Simulation summary

Task: estimate the r2SCAN meta-GGA result for cubic perovskite CsSnBr3.
Answer: ν_H 0.306, polycrystalline longitudinal sound velocity 2.939 km/s, polycrystalline transverse sound velocity 1.554 km/s and Θ_D (elastic) 151.4 K

Experimentally, CaTiO3 (perovskite, Pnma) has a Poisson's ratio of 0.25, a longitudinal speed of sound of 8.84 km/s (isotropic aggregate value), a transverse speed of sound of 5.07 km/s (isotropic aggregate) and a Debye temperature of 750 K (from elastic constants, from room-temperature mean sound velocity).
Q: What does DFT (PBE) give for cubic CaTiO3 (Pm-3m)?
A: The ν_H is 0.254, the polycrystalline longitudinal sound velocity is 9.043 km/s, the polycrystalline transverse sound velocity is 5.192 km/s and the Θ_D (elastic) is 756.0 K.

As measured, unstrained CuBr (F-43m) has a longitudinal speed of sound of 3.33 km/s (single crystal, low temperature, resonant Brillouin scattering) and a Debye temperature of 207 K (300 K).
Task: estimate the DFT (PBE) result for CuBr (F-43m, #216) (lattice fixed to that of CuCl).
Answer: ν_H 0.480, polycrystalline longitudinal sound velocity 4.068 km/s, polycrystalline transverse sound velocity 0.789 km/s and Θ_D (elastic) 98.74 K

Q: What does DFT (PBE) give for Cu2InScO4 (P-3m1, #164)?
A: The ν_H is 0.355, the polycrystalline longitudinal sound velocity is 5.851 km/s, the polycrystalline transverse sound velocity is 2.772 km/s and the Θ_D (elastic) is 388.3 K.

Task: estimate the DFT (PBE) result for WMo2 (Fmmm).
Answer: ν_H 0.299, polycrystalline longitudinal sound velocity 5.833 km/s, polycrystalline transverse sound velocity 3.123 km/s and Θ_D (elastic) 412.6 K

Task: estimate the DFT (PBEsol) result for K2PtH6 (Fm-3m, #225).
Answer: ν_H 0.277, polycrystalline longitudinal sound velocity 2.938 km/s, polycrystalline transverse sound velocity 1.631 km/s and Θ_D (elastic) 222.4 K

In experiments on CsF (Fm-3m), the Poisson's ratio is 0.318 (Voigt-Reuss-Hill average of Haussühl's measured elastic constants) and the Debye temperature is 245 K (from measurements near half the Debye temperature).
Q: What does DFT-LDA give for NaCl-type CsF?
A: The ν_H is 0.341, the polycrystalline longitudinal sound velocity is 3.130 km/s, the polycrystalline transverse sound velocity is 1.536 km/s and the Θ_D (elastic) is 176.6 K.

Q: What does DFT (PBEsol) give for Cd4TeSe3 (P-43m, #215)?
A: The ν_H is 0.364, the polycrystalline longitudinal sound velocity is 3.472 km/s, the polycrystalline transverse sound velocity is 1.606 km/s and the Θ_D (elastic) is 174.0 K.

When ScN (Fm-3m) is measured, the Debye temperature is 721 K.
Q: What does DFT (PBEsol) give for zinc blende ScN (F-43m, #216)?
A: The ν_H is 0.365, the polycrystalline longitudinal sound velocity is 7.769 km/s, the polycrystalline transverse sound velocity is 3.583 km/s and the Θ_D (elastic) is 496.4 K.

Task: estimate the DFT (PBEsol) result for Cs2SnF6 (Fm-3m).
Answer: ν_H 0.326, polycrystalline longitudinal sound velocity 2.609 km/s, polycrystalline transverse sound velocity 1.325 km/s and Θ_D (elastic) 162.5 K

As measured, HfC (Fm-3m) has a Poisson's ratio of 0.166 (ceramic) and a Debye temperature of 549 K (calorimetric, per gram-atom of alloy, low-temperature heat capacity).
Task: estimate the DFT (PBE) result for rock-salt HfC (Fm-3m).
Answer: ν_H 0.194, polycrystalline longitudinal sound velocity 6.218 km/s, polycrystalline transverse sound velocity 3.830 km/s and Θ_D (elastic) 541.5 K

Experimentally, CdO (Fm-3m) has a Debye temperature of 255 K (NaCl structure, diffraction, neutral-atom scattering factors, X-ray Debye-Waller factors).
Q: What does AM05 give for rock salt CdO?
A: The ν_H is 0.350, the polycrystalline longitudinal sound velocity is 4.975 km/s, the polycrystalline transverse sound velocity is 2.389 km/s and the Θ_D (elastic) is 339.1 K.